First-principles data

compound & symmetry & system & functional & remark & result & observed \\
\hline
CrGa4 & Immm & on the lattice of MoGa4 & PBE & doubtful & density of states within about 0.2 eV of the Fermi energy 0.532 states/eV per atom; largest atomic spin magnetic moment 2.153 μB & - \\
ZrTi3Si4 & Pm & - & PBE & - & E_form -0.79 eV per atom & - \\
Ag4OS & No. 215 & - & r2SCAN & - & average volume per atom 21.5 Å³ per atom & - \\
B1 rubidium chloride & - & - & PBEsol & - & mass density 2.866 g/cm^3; avg. NN distance rNN 3.272 Å; a 6.544 Å; mean Cl-site bond distance (CN = 6) 3.272 Å & density = 2.8057 g/cm³ (273 K), a = 6.57 Å (NaCl structure) \\
Sn2SbNbO6 & No. 25 & - & PBEsol & - & a 3.982 Å; b-axis length 5.633 Å; unit-cell parameter c 6.637 Å; mass density 6.114 g/cm^3; avg. NN distance rNN 2.030 Å & - \\
CuAu-ordered GaSb0.5As0.5 & - & -1.6% biaxial strain in the (110) plane & MACE-MPA-0 (machine-learned potential) & - & lowest optical-branch frequency at the BZ center (negative for an imaginary mode) 61.61 cm^-1 & - \\
HfSiO4 (hafnium silicate) & No. 65 & - & MACE-MPA-0 (machine-learned potential) & - & lowest optical-branch frequency at the BZ center (negative for an imaginary mode) 145.2 cm^-1 & - \\
pyrite-type palladium diselenide & - & -2% uniaxial strain along [111] & SCAN & - & calculated band-gap energy 0.00 eV & unstrained PdSe2 (layered pentagonal, Pbca): band gap = 0.5 eV (optical transmission and reflection) \\
In2Al2BN5 & No. 160 & - & PBE & - & a 3.204 Å; unit-cell parameter c 39.79 Å; mass density 5.133 g/cm^3; avg. NN distance rNN 1.843 Å; smallest first-neighbour distance of nitrogen 1.473 Å; maximum distance from N to its first-shell neighbors 2.164 Å & - \\
Ga3PAs2 & No. 36 & on the lattice of Al3PAs2 & mBJ & - & calculated minimum vertical band gap 1.709 eV & - \\
PtHgPb & Imma & - & PBE & - & density of states within about 0.2 eV of the Fermi energy 0.410 states/eV per atom & - \\
TaMoS3Se & No. 156 & - & rev-vdW-DF2 & - & density of states within about 0.2 eV of the Fermi energy 0.416 states/eV per atom & - \\
Fe5CdO8 & No. 216 & at 6 GPa & PBE & - & average volume per atom 11.1 Å³ per atom & - \\
In2NiSn & No. 225 & - & LDA & - & average volume per atom 20.1 Å³ per atom & - \\
ZnTe (zinc telluride) & - & - & PBEsol+D3(BJ)+SOC & - & νH 0.307; longitudinal wave speed cL in a polycrystal 3.855 km s⁻¹; transverse elastic wave velocity in the polycrystal 2.035 km s⁻¹; Debye characteristic temperature from elastic data 225.7 K & Poisson's ratio = 0.31, longitudinal speed of sound = 3.8 km/s (298 K), Debye temperature = 223.2 K (0 K value from elastic constants) \\
Gd4PtZn & No. 216 & - & PBE+U & - & magnetization M 4.97 μB per atom & - \\
Zr6C5N & P-3m1 & - & r2SCAN & - & a 3.323 Å; unit-cell parameter c 16.24 Å; mass density 6.646 g/cm^3; avg. NN distance rNN 2.322 Å & - \\
Nb2TiVSe8 & No. 12 & +1.5% biaxial strain in the (001) plane, other dimensions held & MACE-MPA-0 (machine-learned potential) & - & strain-induced change in total energy 3.688 meV atom⁻¹; avg. in-plane stress (+ = tension) 1.711 GPa & - \\
CdCl2 (cadmium chloride) & No. 166 & - & r2SCAN+D3(BJ)-ATM & - & GH 10.67 GPa; Hill Young's modulus EH 27.46 GPa; c11 58.36 GPa; c12 22.18 GPa; c13 10.40 GPa & - \\
Sn3PtS8 & R-3m & - & PBE & - & E_form -0.38 eV per atom & - \\
GeVN2F2 & No. 6 & - & PBEsol & - & calculated band-gap energy 0.00 eV & - \\
FeCoB2 & No. 31 & +1% biaxial strain in the (001) plane & PBEsol & - & density of states within about 0.2 eV of the Fermi energy 0.627 states/eV per atom; electron spin polarization in an energy window around EF -67.74 %; largest atomic spin magnetic moment 1.159 μB; strain-induced change in total energy 2.148 meV atom⁻¹; avg. in-plane stress (+ = tension) 5.075 GPa & - \\
TiGeSi2O8 & No. 44 & on the lattice of SnGeSi2O8 & r2SCAN & - & avg. NN distance rNN 1.813 Å; mean Ti-site bond distance (CN = 6) 1.959 Å & - \\
ordered LuGa0.5Al0.5O3 & No. 8 & - & PBE & doubtful & mh* (harmonic average over directions) 3.576 m₀ & - \\
CoNi2Cu3Sn2 & No. 6 & +3% uniaxial strain along [100], other dimensions held & PW91 & - & calculated band-gap energy 0.00 eV & - \\
ferberite (FeWO4) & P2/c & -2% uniaxial strain along [001] & PET-OMat-S (machine-learned potential) & - & strain-induced change in total energy 2.528 meV atom⁻¹; uniaxial stress σ (positive in tension) -3.451 GPa & - \\
HfTiNi2Si4 & Pm & -2% uniaxial strain along [100] & PBE & - & a 5.800 Å; b-axis length 2.944 Å; unit-cell parameter c 6.712 Å; mass density 6.608 g/cm^3; avg. NN distance rNN 2.419 Å; smallest first-neighbour distance of hafnium 2.673 Å & - \\
CdGe3Cu2O6 & No. 99 & - & rev-vdW-DF2 & - & E_form -0.89 eV per atom & - \\
Ge3C & No. 115 & - & PBE & - & E_form 0.53 eV per atom & - \\
CoTe (cobalt(II) telluride) & No. 194 & at 2 GPa & PBEsol & - & calculated band-gap energy 0.00 eV & - \\
CoFe & No. 221 & - & r2SCAN & - & density of states within about 0.2 eV of the Fermi energy 0.335 states/eV per atom; average band velocity magnitude at EF 6.157 10⁵ m/s; electron spin polarization in an energy window around EF -16.03 %; GH 117.6 GPa; Hill Young's modulus EH 294.6 GPa; largest atomic spin magnetic moment 3.087 μB & ordered moment = 2.9 μB (for Fe, ordered alloy, neutron diffraction and magnetometer) \\
Lu2FeB4 & No. 72 & - & PBE & - & average volume per atom 14.1 Å³ per atom & - \\